Formula  Space group  Case  Theory  Remark  Result  experiment
BaY2S4  No. 62  -  HSE  -  calculated band gap 2.68 eV  -
GdBi2I4Br  No. 11  -  r2SCAN+rVV10  -  V/N 38.6 Å³ per atom  -
Lu2Y2Hf3O12  No. 2  -  GGA-PBE  -  V/N 13.2 Å³ per atom  -
Rb2NiF6 (rubidium hexafluoronickelate(IV))  No. 225  -  r2SCAN+U  -  net magnetic moment μ 0.00 μB/atom  -
Zr4VOs5  P4/m  -  GGA-PBE  -  V/N 16.9 Å³ per atom  -
Zr5Pb3  No. 193  -  r²SCAN  -  V/N 23.6 Å³ per atom  volume 23.04 Å³/atom (diffraction)
NdTaO4 (neodymium tantalate)  No. 14  -  r2SCAN+rVV10  -  formation energy -3.53 eV/atom  -
Eu(PF6)Cl  No. 129  -  r2SCAN+U, with Eu²⁺ and U = 5 eV  -  bottom of the unoccupied 4f states (r2SCAN+U) 12.9 eV; r2SCAN+U energy of the highest occupied 4f state 2.1 eV  -
LiMoO2  No. 2  -  r²SCAN  -  calculated density 6.09 g cm⁻³; energy relative to the most stable decomposition products -32 meV per atom; cohesive energy per atom 5.33 eV/atom  -
Rh2Sn  No. 194  -  r²SCAN  -  calculated density 11.35 g cm⁻³; energy relative to the most stable decomposition products 53 meV per atom; cohesive energy per atom 5.03 eV/atom; density of states at the Fermi level 0.90 per eV per atom  -
RbNaBe2Sb2  P-3m1  -  r²SCAN  -  calculated density 3.88 g cm⁻³; energy relative to the most stable decomposition products 28 meV per atom; cohesive energy per atom 2.74 eV/atom  -
Mo3Ru  No. 223  -  r²SCAN  -  V/N 15.2 Å³ per atom  -
Lu3Ga4Al5  No. 123  -  r²SCAN  -  net magnetic moment μ 0.00 μB/atom  -
SnF4 (tin(IV) fluoride)  No. 127  -  r2SCAN+rVV10  -  net magnetic moment μ 0.00 μB/atom  -
ordered Cs0.75K0.25Cl  No. 123  -  r2SCAN+rVV10  -  V/N 35.1 Å³ per atom  -
Bi2O2Se  Pnma  -  r2SCAN+D4  -  V/N 20.0 Å³ per atom  Bi2O2Se (I4/mmm): volume 18.49 Å³/atom (diffraction)
ordered K1.5Na0.5S  No. 132  -  HSEsol  -  calculated band gap 3.22 eV  -
Pa2GeAs2  No. 129  -  GGA-PBEsol  -  V/N 22.0 Å³ per atom  -
Cs2MgSn3Ge  R3m  -  HSE  -  calculated E_g^dir 1.08 eV  -
AlSb (aluminum antimonide)  No. 164  -  GGA-PBE  -  calculated density 4.10 g cm⁻³; energy relative to the most stable decomposition products 124 meV per atom; cohesive energy per atom 3.11 eV/atom; density of states at the Fermi level 0.02 per eV per atom  AlSb (F-43m): density 4.28 g/cm³, cohesive energy 652 kJ/mol (heats of formation)
CoSbTe  No. 31  -  r2SCAN+rVV10  -  formation energy -0.20 eV/atom  -
EuYbBe2Si2  P-3m1  -  r²SCAN  -  shear modulus 67.2 GPa; Young modulus 153 GPa  -
Rb2SF6  No. 7  -  r²SCAN  -  calculated density 3.15 g cm⁻³; energy relative to the most stable decomposition products 34 meV per atom; cohesive energy per atom 3.34 eV/atom  -
YbOCl (ytterbium oxychloride)  No. 166  -  r2SCAN+rVV10  -  calculated density 6.81 g cm⁻³; energy relative to the most stable decomposition products -114 meV per atom; cohesive energy per atom 5.28 eV/atom  -
SrEuNb2O6  No. 225  -  r²SCAN  -  V/N 13.1 Å³ per atom  -
AcGa4  No. 139  -  r²SCAN  -  calculated band gap 0.00 eV  -
Ac4Cu3IrO12  P2/m  -  r²SCAN  the magnetic order is undecided  net magnetic moment μ 0.11 μB/atom  -
Bi3O3SF  No. 107  -  r2SCAN+rVV10  -  calculated density 8.87 g cm⁻³; cohesive energy per atom 3.89 eV/atom  -
SrMg2FeH8  P-3m1  no spin  r²SCAN  -  calculated density 2.94 g cm⁻³; cohesive energy per atom 2.82 eV/atom  -
AgSnF6  No. 2  -  r²SCAN  -  calculated density 4.86 g cm⁻³; energy relative to the most stable decomposition products -33 meV per atom; cohesive energy per atom 3.60 eV/atom  -
MoReC  P63mc  -  r²SCAN  -  shear modulus 153 GPa; Young modulus 402 GPa  -
Y2Co9Ni8  No. 166  -  r²SCAN  -  net magnetic moment μ 1.01 μB/atom  -